Compound & Symmetry & Case & Method & Remark & Result & experimental value \\
\hline
SrYF5 & P4/mmm, no. 123 & on the lattice of SrLaF5 & HSE & - & calculated smallest direct gap 8.102 eV & - \\
Ga4AlBAs6 & P3m1, no. 156 & +1% biaxial strain in the (11-20) plane & r²SCAN & - & calculated smallest direct gap 0.173 eV & - \\
ordered Mg0.25Cd0.75O & Pmmm, no. 47 & - & HSE12s & - & calculated smallest direct gap 1.705 eV & - \\
CsCuF6 & R-3, no. 148 & +1% biaxial strain in the (10-10) plane & r2SCAN+SOC & - & calculated smallest direct gap 1.350 eV & - \\
Sc2VAsO8 & I-4, no. 82 & - & HSE & - & calculated smallest direct gap 4.355 eV & - \\
ordered PbHgSe0.5Te1.5 & P-4m2, no. 115 & - & GW (G₀W₀@r2SCAN) & - & calculated smallest direct gap 1.266 eV & - \\
ZrSn2S3Se3 & Cm, no. 8 & - & SCAN0 & - & calculated smallest direct gap 2.261 eV & - \\
NaBaLaBr6 & P3, no. 143 & +1% biaxial strain in the (0001) plane & M08-HX & - & calculated smallest direct gap 7.118 eV & - \\
cubic tungstic oxide & - & at 5 GPa & HSE & - & calculated smallest direct gap 2.864 eV & WO3 (P21/c) at ambient pressure: smallest direct gap 3.5 eV (direct optical gap, photoelectrochemical) \\
trisilver phosphide & Pm-3m, no. 221 & - & r²SCAN & - & calculated smallest direct gap 1.421 eV & - \\
ordered Mg0.25Zn0.5Hg0.25S0.25Te0.75 & Pm, no. 6 & - & M06-2X & - & calculated smallest direct gap 3.498 eV & - \\
CdHg3STe3 & Pmm2 & on the lattice of ZnHg3STe3 & HSE12s & - & calculated smallest direct gap 0.400 eV & - \\
SnGe5SeTe5 & Cm, no. 8 & - & GGA-PBEsol & - & calculated smallest direct gap 0.469 eV & - \\
KYO2 & P6_3/mmc, no. 194 & at 10 GPa & GGA-PBEsol & - & calculated smallest direct gap 4.232 eV & - \\
Cs3Ag3As2 & R-3m, no. 166 & - & r²SCAN & - & calculated smallest direct gap 1.782 eV & - \\
strontium hexafluoroplumbate(IV) & R-3, no. 148 & - & HSE & - & calculated smallest direct gap 5.982 eV & - \\
Cs2AuBi & Cmcm, no. 63 & +3% biaxial strain in the (100) plane, other dimensions held & M11 & - & calculated smallest direct gap 4.812 eV & - \\
Na3ScF6 & Fm-3m & - & GGA-PBEsol & - & calculated smallest direct gap 5.674 eV & - \\
Ag6AsPS6 & R3 & at 1 GPa & optB88-vdW & - & calculated smallest direct gap 1.669 eV & - \\
SbGa3S4Te2 & Cm & - & HSE & - & calculated smallest direct gap 1.525 eV; hole mass (harmonic mean over directions) 0.723 m_e & - \\
CAl4Cl6O & R3m & - & SCAN0 & - & calculated smallest direct gap 4.337 eV & - \\
C18H10Cl2O2S2 & P-1, no. 2 & -3.6% uniaxial strain along [100], other dimensions held & HISS & - & calculated smallest direct gap 2.209 eV & unstrained C18H10Cl2O2S2 (P-1): optical gap 2.08 eV (295 K, optical spectroscopy) \\
C4H5N2O3P & P2_1/c, no. 14 & at 1 GPa & M05-2X & - & calculated smallest direct gap 6.939 eV & - \\
CaPtP6 & C2/m, no. 12 & on the lattice of SrPtP6 & LDA & doubtful: the gap is so narrow that the bands may be crossed or inverted & calculated smallest direct gap 0.505 eV & - \\
SiSSe & P2_1/c, no. 14 & +2% uniaxial strain along [001], other dimensions held & LC-ωPBE & - & calculated smallest direct gap 8.969 eV; median energy of the optical transitions 13.07 eV & - \\
C8H12N4 & P-1, no. 2 & at 1 GPa & HSE06+D3(BJ) & - & calculated smallest direct gap 4.883 eV & - \\
C2H12F6N6Ti & C2/m, no. 12 & - & HSE06+D3 & - & calculated smallest direct gap 4.483 eV & - \\
Al7PSb6 & I-4m2, no. 119 & +1% uniaxial strain along [100] & HSE & - & calculated smallest direct gap 1.387 eV; energy relative to the unstrained cell 0.768 meV/atom; uniaxial stress, positive in tension 0.895 GPa & - \\
PbHg5S6 & P3m1, no. 156 & - & HSE & - & calculated smallest direct gap 0.802 eV & - \\
Ag2CdSnS4 & Ama2 & on the lattice of Ag2ZnSnS4 & PBEsol+D3 & - & calculated smallest direct gap 0.239 eV & - \\
ordered CoPTe0.625Se0.375 & P1, no. 1 & -3% biaxial strain in the (001) plane, other dimensions held & HSE & - & calculated smallest direct gap 1.319 eV; hole mass (harmonic mean over directions) 0.367 m_e & - \\
ordered Ba2AuSb0.5P0.5 & P2/m, no. 10 & on the lattice of Ba4Au2AsP & HSE & - & calculated smallest direct gap 0.322 eV & - \\